{"formula": "CrS2", "sg": "Fd-3m", "xc": "LDA", "volume per atom [Å³/atom]": 16.2}
{"formula": "Al2O3", "sg": "R3m", "case": "-0.75% biaxial strain in the (0001) plane", "xc": "r²SCAN", "volume per atom [Å³/atom]": 8.9, "measured": "unstrained Al2O3 (R-3c): volume = 8.50 Å³/atom (diffraction)"}
{"formula": "Pd₂Co₇Sn₃", "sg": "P3m1", "xc": "GGA-PBEsol", "volume per atom [Å³/atom]": 13.4}
{"formula": "In₄Ga₂As₃Sb₃", "sg": "C2", "case": "-1.2% axial strain in the [001] direction", "xc": "PET-OMAD-S+D3(BJ) (machine-learned potential)", "volume per atom [Å³/atom]": 28.1}
{"formula": "InTe", "sg": "Pm-3m", "xc": "PW91", "volume per atom [Å³/atom]": 29.1, "measured": "InTe (Fm-3m): volume = 29.22 Å³/atom (diffraction)"}
{"formula": "PbSiAs₂", "sg": "P3m1", "xc": "optB88-vdW", "volume per atom [Å³/atom]": 30.5}
{"formula": "Ba₂YCu₃O₈", "sg": "P4/mmm", "case": "ε_biax = -2% in the (001) plane", "xc": "GGA-PBE", "volume per atom [Å³/atom]": 12.4}
{"formula": "cubic BiFeO₃", "xc": "MACE-MPA-0 (machine-learned potential)", "volume per atom [Å³/atom]": 12.3, "measured": "BiFeO3 (R3c): volume = 12.48 Å³/atom (diffraction)"}
{"formula": "TiRuNi₂Si₈", "sg": "P2/m", "case": "at p = 6 GPa", "xc": "r²SCAN", "volume per atom [Å³/atom]": 13.7}
{"formula": "Ta₅NbSb₂", "sg": "P-4m2", "case": "ε_biax = +2% in the (001) plane", "xc": "r²SCAN", "volume per atom [Å³/atom]": 18.9}
{"formula": "Ta", "sg": "Im-3m", "case": "at 8 GPa", "xc": "SevenNet-0 (machine-learned potential)", "volume per atom [Å³/atom]": 17.6, "measured": "Ta (Im-3m) at ambient pressure: volume = 18.01 Å³/atom (diffraction)"}
{"formula": "Pt₄PbBi₂Sb", "sg": "Pmm2", "xc": "SevenNet-l3i5 (machine-learned potential)", "volume per atom [Å³/atom]": 23.0}
{"formula": "SnSiGe₂", "sg": "Cm", "case": "ε_biax = -2% in the (100) plane", "xc": "GFN1-xTB (tight binding)", "volume per atom [Å³/atom]": 24.8}
{"formula": "Ti₂NbVSi₈", "sg": "C222", "xc": "GGA-PBE", "volume per atom [Å³/atom]": 14.0}
{"formula": "CuGaW2O8", "sg": "P2", "xc": "GGA-PBEsol", "volume per atom [Å³/atom]": 10.7}
{"formula": "SnGe₃Si₂N₈", "sg": "Imm2", "case": "ε_biax = -1% in the (001) plane", "xc": "PET-OMat-S (machine-learned potential)", "volume per atom [Å³/atom]": 10.1}
{"formula": "SrPbO₂", "sg": "R-3m", "case": "at p = 4 GPa", "xc": "GGA-PBEsol", "volume per atom [Å³/atom]": 16.5}
{"formula": "Ga2NSb", "sg": "R3m", "xc": "GGA-PBEsol", "volume per atom [Å³/atom]": 17.9}
{"formula": "PbSi₃CGe₃", "sg": "Pmm2", "xc": "GGA-PBEsol", "volume per atom [Å³/atom]": 19.5}
{"formula": "beta-cristobalite SiO₂", "sg": "I-42d", "xc": "non-SCC DFTB (tight binding)", "volume per atom [Å³/atom]": 14.1, "measured": "SiO2 (P3121): volume = 12.62 Å³/atom (diffraction)"}
{"formula": "NbWCr₂N₂", "sg": "P4/nmm", "case": "ε_biax = +0.75% in the (100) plane", "xc": "r²SCAN", "volume per atom [Å³/atom]": 10.9}
{"formula": "InCuH₂O₂", "sg": "P-4m2", "xc": "PET-MAD-S 1.6 (machine-learned potential)", "volume per atom [Å³/atom]": 11.0}
{"formula": "cubic BaTiO₃", "xc": "GGA-PBEsol", "volume per atom [Å³/atom]": 12.6, "measured": "volume = 13.14 Å³/atom (298 K, diffraction)"}
{"formula": "Pb₂SnSSe₂", "sg": "Immm", "case": "-1.5% axial strain in the [100] direction", "xc": "GGA-PBEsol", "volume per atom [Å³/atom]": 26.7}